crystal	space group	case	method	remark	result	experiment
MgNbPt2	Cmmm	-	PBEsol+DMFT	-	largest screened d-shell local moment in the paramagnetic phase 0.142 μ_B; maximum short-time (τ = 0) d-shell moment 1.733 μ_B; quasiparticle mass enhancement 1.077	-
tin monosulfide	P2_1/m	-	r2SCAN+rVV10	-	atomic volume 24.2 Å³/atom	SnS (Pnma): volume = 24.54 Å³/atom (diffraction)
MgZn3O4	R-3m	-	HSE06 hybrid DFT	-	calculated bandgap 3.36 eV	Mg0.25Zn0.75O (alloy, wurtzite, P63mc): band gap = 3.8 eV (film, 300 K, optical absorption)
ScHfV2P2	I4mm	-	r2SCAN meta-GGA	without LO-TO splitting	highest Γ-point phonon frequency 378 1/cm	-
Nb2V3Al	R-3m	ε_biax = -2.4% in the (11-20) plane	PET-OMAD-S (machine-learned potential)	without LO-TO splitting	highest Γ-point phonon frequency 476 1/cm	-
Sc3PtGa3Si2	P-62m	-	r2SCAN-L	-	DOS within ~0.2 eV of EF 0.451 states/eV per atom	-
Ag2TaPO6	P-1	-	r2SCAN meta-GGA	-	atomic volume 13.6 Å³/atom	-
Al2B4AsP3Sb2	Cm	-	PET-OMat-S (machine-learned potential)	-	longitudinal sound velocity vl (polycrystalline) 6.765 km s⁻¹; shear sound speed (polycrystalline) 4.029 km s⁻¹; θD from elastic constants 512.5 K	-
Mg2ZnN2	I4/mmm	-2.4% biaxial strain in the (100) plane	GGA-PBEsol	-	atomic volume 11.4 Å³/atom	-
sodium nitrate	Pmmn	-	HSE06 hybrid DFT	-	calculated bandgap 4.78 eV	-
HfNbCu	P4/nmm	-	mBEEF	-	ΔEf -0.12 eV per atom	-
Ni2AuGa	Fm-3m	-	GAM	-	calculated bandgap 0.00 eV	-
CaCdO2	R-3m	-	r2SCAN meta-GGA	-	electron effective mass m* 0.31 m₀	-
Sc2Si4O11	P-1	-	DFT-LDA	-	electron effective mass m* 1.63 m₀	-
MnCo2Ga3	P4/mmm	-2.4% biaxial strain in the (110) plane	GGA-PBEsol	-	softest optical mode frequency at q = 0 (negative if unstable) 110.5 1/cm	-
Co2AlSi3	Pn-3m	-	r2SCAN meta-GGA	-	ΔEf -0.40 eV per atom	-
SiAsS	P-1	-	HSE06+D3	without LO-TO splitting	highest Γ-point phonon frequency 558 1/cm	-
Zn4Te3O	P-43m	-	HSE06 hybrid DFT	-	atomic volume 23.7 Å³/atom	-
rubidium hexachlorotitanate	P-3m1	-	HSE06 hybrid DFT	-	calculated bandgap 3.50 eV	-
Mg3Co4Si4	I-43m	-	MS2	-	ΔEf -0.23 eV per atom	-
ordered Ba0.5Ca0.5Se3	Amm2	-	r2SCAN meta-GGA	doubtful: the gap is so narrow that the bands may be inverted	orientationally averaged effective hole mass (harmonic average) 0.264 m₀	-
ordered BaTe0.25S0.75	Pm-3m	-	r2SCAN meta-GGA	-	ρ 4.442 g/cm3; average nearest-neighbor distance ⟨dNN⟩ 3.306 angstrom; a-axis length 6.611 angstrom; average distance between Te and its 6 nearest neighbours 3.306 angstrom; average distance between S and its 6 nearest neighbours 3.306 angstrom	-
monoclinic NiTi	-	+2% uniaxial strain parallel to [100]	HISS	-	DOS within ~0.2 eV of EF 0.288 states/eV per atom; average electron speed at the Fermi level 4.356 10⁵ m/s	-
Hf4Ga2CN	P-3m1	-	SCAN+rVV10	doubtful: the average over energy may be far from the value at the Fermi level itself, and can even change the other way	DOS within ~0.2 eV of EF 0.325 states/eV per atom	-